{"formula": "VW", "sg": "Cmmm", "xc": "r²SCAN+SOC", "volume [Å³/atom]": 14.6}
{"formula": "ordered Mg0.6Zn0.4Te", "sg": "I-4m2", "xc": "r²SCAN+D3(BJ)", "lowest optical phonon at the zone centre (negative if imaginary) [cm⁻¹]": 34.74, "mean electronic relative permittivity": 5.972, "long-wavelength refractive index (mean over directions)": 2.444, "birefringence (extraordinary less ordinary index)": -0.036}
{"formula": "CoIrAg", "sg": "I4mm", "xc": "DFT (PBEsol)", "volume [Å³/atom]": 13.8}
{"formula": "CaCdOSe", "sg": "P6_3mc", "xc": "MACE-MPA-0 (machine-learned potential)", "elastic constant C44 [GPa]": 27.63, "Poisson's ratio (Hill average)": 0.300, "longitudinal speed of sound in a polycrystal [km/s]": 4.471, "transverse speed of sound in a polycrystal [km/s]": 2.391, "elastic Debye temperature [K]": 286.3}
{"formula": "La2RhGe", "sg": "Amm2", "xc": "rMS-RPBEl", "formation energy [eV/atom]": -0.80}
{"formula": "GaB4P4Sb", "sg": "I-4", "xc": "MS0", "mean electron effective mass [m_e]": 0.32}
{"formula": "Mo2AsP", "sg": "Imm2", "xc": "SevenNet-0 (machine-learned potential)", "lowest optical phonon at the zone centre (negative if imaginary) [cm⁻¹]": 87.35}
{"formula": "PdAuIn2", "sg": "P-3m1", "xc": "rSCAN", "formation energy [eV/atom]": -0.39}
{"formula": "SnGe5S2Te4", "sg": "Cm", "xc": "HISS+SOC", "calculated smallest direct gap [eV]": 0.775}
{"formula": "ZrPtGa", "sg": "P6_3/mmc", "case": "-0.75% uniaxial deformation along [11-20]", "xc": "DFT-LDA", "density of states within about 0.2 eV of the Fermi level [states/eV per atom]": 0.536, "energy relative to the unstrained cell [meV/atom]": 0.538, "uniaxial stress, positive in tension [GPa]": -1.659}
{"formula": "silica", "sg": "C2", "case": "-0.75% uniaxial deformation along [100]", "xc": "Tersoff (force field)", "volume [Å³/atom]": 18.7, "observed": "unstrained SiO2 (P3121): volume 12.58 Å³/atom (diffraction)"}
{"formula": "RhAsSe", "sg": "P2_13", "case": "at p = 20 GPa", "xc": "r2SCAN meta-GGA", "volume [Å³/atom]": 15.9}
{"formula": "WNb2Al", "sg": "P4/mmm", "xc": "DFT (PBEsol)", "volume [Å³/atom]": 16.6}
{"formula": "rhombohedral antimony", "sg": "R-3m", "case": "under biaxial strain of +1% in the (11-20) plane", "xc": "PBEsol+SOC", "remark": "doubtful: the k-mesh, or the interpolation on it, may be too coarse", "density of states within about 0.2 eV of the Fermi level [states/eV per atom]": 0.068}
{"formula": "Cd2GeSe4", "sg": "I-4", "xc": "HSE06 hybrid DFT", "formation energy [eV/atom]": -0.57}
{"formula": "ordered ZnSnSb0.5P1.5", "sg": "C2", "xc": "optB88-vdW", "remark": "doubtful: it includes the strain energy of another functional's geometry", "energy of mixing from ZnSnP2 and ZnSnSb2 in the I-42d structure [meV/atom]": 29.95}
{"formula": "Al2B3As3Sb2", "sg": "Imm2", "case": "at 8 GPa", "xc": "r2SCAN meta-GGA", "remark": "doubtful: the k-mesh, or the interpolation on it, may be too coarse", "lattice constant a [Å]": 3.510, "lattice constant b [Å]": 3.674, "lattice constant c [Å]": 27.33, "density [g/cm³]": 5.225, "mean distance to the nearest neighbour [Å]": 2.172, "longest distance from Al to its first shell of neighbours [Å]": 2.549}
{"formula": "NbTiB4", "sg": "P6/mmm", "case": "constrained to the ZrTiB4 lattice", "xc": "r²SCAN+rVV10", "calculated band gap [eV]": 0.00}
{"formula": "Ca2HgI4", "sg": "R-3m", "xc": "DFT-LDA", "calculated smallest direct gap [eV]": 3.243}
{"formula": "CuAu-ordered Ga2AsP", "sg": "P-4m2", "xc": "PBEsol+D3(BJ)", "volume [Å³/atom]": 21.2}
{"formula": "CsNdS2", "sg": "R-3m", "xc": "HSE06 hybrid DFT", "largest spin moment on one atom [μB]": 2.988}
{"formula": "Sc2MnRu2Sn", "sg": "P-3m1", "xc": "MACE-MPA-0 (machine-learned potential)", "remark": "without LO-TO splitting", "highest zone-center phonon frequency [cm-1]": 228}
{"formula": "AgHg2TlSe2S2", "sg": "Cm", "xc": "r2SCAN meta-GGA", "lowest optical phonon at the zone centre (negative if imaginary) [cm⁻¹]": 13.63}
{"formula": "Cd6TeS5", "sg": "P1", "xc": "PET-OMat-S (machine-learned potential)", "volume [Å³/atom]": 24.6}